DFT results

Formula	Space group	Case	Method	Remark	Result	measured
SiSe2	No. 72	-	DFT-LDA	doubtful: it relaxed to a cell whose proportions differ from the given one's by over 8%	formation energy per atom -0.37 eV atom⁻¹	formation enthalpy = -180 kJ/mol, or -0.61 eV/atom (298 K, thermochemical tables)
ThOs2Ge2	No. 139	-	r2SCAN+rVV10	-	density of states within about 0.2 eV of the Fermi energy 0.486 states/eV per atom	-
K3W4O12	No. 229	uniaxial strain ε = +1% along [001]	PET-MAD-S 1.6 (machine-learned potential)	-	E_strained − E_unstrained 1.425 meV per atom; σ_uniaxial (tensile > 0) 3.632 GPa	-
ReSnSe4	No. 187	-	PBE+D3(BJ)	-	product of resistivity and electron mean free path along the c direction 98.01 10⁻¹⁶ Ω m²	-
Li2TaPO6	No. 83	pressurized to 8 GPa	DFT (PBE)	without LO-TO splitting	highest-frequency Γ mode without LO–TO splitting 967 cm⁻¹	-
hexagonal CdS	-	pressurized to 4 GPa	DFT (PBE)	without LO-TO splitting	highest-frequency Γ mode without LO–TO splitting 308 cm⁻¹	CdS (F-43m): highest zone-centre phonon = 246 cm⁻¹ (film, 4.1 nm, 100 K, in situ resonant Raman)
ordered Hf0.5Ti0.5O2	No. 13	uniaxial strain ε = -1% along [001]	DFT (PBE)	-	a-axis length 4.795 Å; unit-cell parameter b 5.621 Å; length of lattice vector c 5.030 Å; ρ 7.119 g/cm3; mean nearest-neighbor separation 1.940 Å; shortest bond length from Ti to its first coordination sphere 1.896 Å	unstrained Hf0.5Ti0.5O2 (Pbcn): density = 7.21 g/cm³
BaMgOS	No. 160	-	DFT (PBEsol)	-	harmonic average of the effective mass of holes over crystal directions 0.708 mₑ	-
In3SbSeTe5	No. 8	-	PET-OMAD-S (machine-learned potential)	-	atomic volume 29.3 A^3/atom	-
InAl2BP4	No. 156	-	DFT (PBE)	-	ρ 3.171 g/cm3; mean nearest-neighbor separation 2.268 Å; a-axis length 3.792 Å; length of lattice vector c 12.77 Å; P-site bond distance averaged over the first neighbor shell 2.333 Å	-
La2TiCoO6	No. 225	pressurized to 16 GPa	TPSS	-	calculated energy band gap 0.00 eV	-
Sr2HfSnO6	Fm-3m	at 6 GPa	MACE-MPA-0 (machine-learned potential)	-	atomic volume 13.4 A^3/atom	-
Ti4PtSi3	No. 6	uniaxial strain ε = +3% along [001]	DFT (PBE)	-	maximum first-shell bond length around platinum 2.870 Å; average transverse strain -0.976 %	-
ordered In0.5Ga0.5N	No. 156	uniaxial strain ε = -1.5% along [1-100]	GFN1-xTB (tight binding)	-	E_strained − E_unstrained 1.085 meV per atom; σ_uniaxial (tensile > 0) -1.567 GPa	-
Al2CO	No. 187	pressurized to 9 GPa	DFT-LDA	-	average ε_∞ 5.151; isotropically averaged refractive index n(λ → ∞) 2.269; Δn (n_e − n_o) 0.091; lowest zone-centre optic mode frequency (negative when imaginary) 322.8 cm⁻¹	Al2CO (hexagonal, P63mc) at ambient pressure: refractive index = 2.11 (at 589 nm, in the basal plane)
ordered HfSn0.5Si0.5O4	No. 119	uniaxial strain ε = -2.4% along [110]	DFT (PBE)	-	a-axis length 6.741 Å; length of lattice vector c 6.443 Å; ρ 7.173 g/cm3; mean nearest-neighbor separation 1.850 Å; shortest bond length from Si to its first coordination sphere 1.658 Å; maximum first-shell bond length around silicon 1.658 Å	-
WVN2	No. 51	-	r2SCAN meta-GGA	-	ρ 11.59 g/cm3; mean nearest-neighbor separation 2.117 Å; a-axis length 5.549 Å; unit-cell parameter b 2.805 Å; length of lattice vector c 4.839 Å; mean distance between the vanadium site and the 6 closest atoms 2.114 Å	-
Sn2PtS5Se	No. 156	uniaxial strain ε = +1% along [0001]	PBE+D3(BJ)	-	calculated energy band gap 0.49 eV	-
ordered Ta0.5Nb0.5B	No. 6	-	rSCAN	-	density of states within about 0.4 eV of the Fermi energy 0.205 states/eV per atom	-
θ-CuGa2	-	-	DFT (PBEsol)	-	atomic volume 15.1 A^3/atom	volume = 15.59 Å³/atom (diffraction)
GeSSe	-	sheet, +2% biaxial strain in its plane	PBE+D3(BJ)-ATM+SOC	-	E_strained − E_unstrained 8.912 meV per atom; average in-plane stress (tensile positive) 1.914 N/m	-
distorted 1T-NbTe2	-	-	PBE+D3(BJ)	-	ρ 7.698 g/cm3; mean nearest-neighbor separation 2.740 Å; a-axis length 14.39 Å; unit-cell parameter b 3.607 Å; length of lattice vector c 9.201 Å; conventional unit-cell parameter β 109.4 deg	density = 7.6 g/cm³, a = 19.321, b = 3.634, c = 9.308 Å (295 K, powder XRD, on the paper's own axes)
orthorhombic FeSe	No. 67	-	rVV10	-	a-axis length 5.217 Å; unit-cell parameter b 5.290 Å; length of lattice vector c 5.619 Å; ρ 5.774 g/cm3; mean nearest-neighbor separation 2.378 Å; shortest bond length from Fe to its first coordination sphere 2.378 Å	a = 5.309, b = 5.331, c = 5.487 Å (50 K, neutron powder diffraction, on the paper's own axes); FeSe (P4/nmm): density = 6.7 g/cm³ (300 K)
Fe3Co2Mn	No. 164	-	PET-OMat-S (machine-learned potential)	-	atomic volume 11.2 A^3/atom	-
WSeTe	-	2D form, biaxially strained in plane by +1%	Stillinger-Weber (force field)	without LO-TO splitting	highest-frequency Γ mode without LO–TO splitting 343 cm⁻¹	-
ordered Cd0.25Zn0.75O	No. 38	(001) in-plane biaxial strain of +1%, no out-of-plane cell relaxation	vdW-DF2	-	conduction-band effective mass 0.08 mₑ	-
NbSeTe	P3m1	-	PET-OMAD-S (machine-learned potential)	doubtful: it includes the strain energy of another functional's geometry	formation energy per atom -0.66 eV atom⁻¹	-
Li2Sn2O5	No. 37	-	DFT (PBE)	-	formation energy per atom -1.63 eV atom⁻¹	-
ZrTiSi2	Pmn21	-3% biaxial strain in the (001) plane	DFT (PBE)	-	atomic volume 15.6 A^3/atom	-
ordered Sn1.5Ge1.5N4	No. 166	+2.25% isotropic strain within the (0001) plane	GLLB-SC	-	conduction-band effective mass 0.12 mₑ	-
MgGa2N2	No. 166	-	DFT (PBE)	-	conduction-band effective mass 0.16 mₑ	-
CdPbO2	No. 99	-	DFT-LDA	doubtful: it includes the strain energy of another functional's geometry	formation energy per atom -1.06 eV atom⁻¹	-